compound & symmetry & system & method & remark & result & expt. \\
\hline
InAg$_2$Au & P$\bar{3}$m1 & neutral $\mathrm{V_{Au}}$ defect, cell size N$_{atoms}$ = 36 & r²SCAN-L & doubtful & density of electronic states g(E) within roughly 0.4 eV on either side of the Fermi level 0.288 states/eV per atom & - \\
zinc-blende AlAs & - & (110) surface, 12.1-Å-thick slab & PBE0@PBE & - & E$_{vac}$ − E$_{VBM}$ 6.1 eV & AlAs (F-43m): ionisation energy = 6 eV \\
SrZn3 & Pmmn & - & DFT (PBEsol) & - & volume 21 A^3/atom & - \\
Nb$_4$Ti$_2$CN$_5$ & P1 & neutral $\mathrm{V_{Ti}}$ defect (next to 6 N), cell size N$_{atoms}$ = 36 & DFT (PBEsol) & - & density of electronic states g(E) within roughly 0.4 eV on either side of the Fermi level 0.400 states/eV per atom & - \\
Cd$_2$Pd$_5$Ag & I4/mmm & - & SevenNet-l3i5 (machine-learned potential) & - & bulk modulus K 128 GPa & - \\
TiZr$_2$Si$_2$ & P4/mbm & (100) surface, 10.2-Å-thick slab & DFT (LDA) & doubtful: it includes the strain energy of another functional's geometry & surface energy γ 2.7 J/m^2 & - \\
Cs$_2$IBr$_3$F$_2$ & I4mm & - & hybrid DFT (HSE06) & - & computed band gap 3.1 eV & - \\
Ga2AlAsSe3 & Cm & (010) surface, 3.9 Å film & hybrid DFT (HSE06) & - & E$_{vac}$ − E$_{VBM}$ 6.6 eV & - \\
Al$_5$Ni$_4$Rh & P4/mmm & (110) surface, 4.1-Å-thick slab & DFT (r2SCAN) & - & mean nearest-neighbour (NN) spacing 2.456 Å; slab thickness between the outermost nuclei 2.195 Å; min. internuclear distance 2.440 Å & - \\
Hg$_2$Ca$_3$As$_3$P & Cm & - & hybrid DFT (HSE06) & - & density of electronic states g(E) within roughly 0.4 eV on either side of the Fermi level 0.047 states/eV per atom; mixing energy relative to Ca$_3$Hg$_2$As$_4$ and Ca$_3$Hg$_2$P$_4$ in the C2/m structure 7.582 meV/atom & - \\
VMg$_2$I$_6$ & C2/m & - & r²SCAN+SOC & - & computed band gap 2.2 eV & - \\
perovskite TaKO$_3$ & - & $\mathrm{W_{K}}$ defect, 1-in-8 replacement & LAK & doubtful: the moment doesn't fit the electron count, so bands are partly filled on this k-mesh & computed largest gap near E$_F$ 2.066 eV; computed energy gap between occupied and unoccupied states 0.000 eV & undoped TaKO3 (Pm-3m): band gap = 3.55 eV (295 K, spectroscopic ellipsometry) \\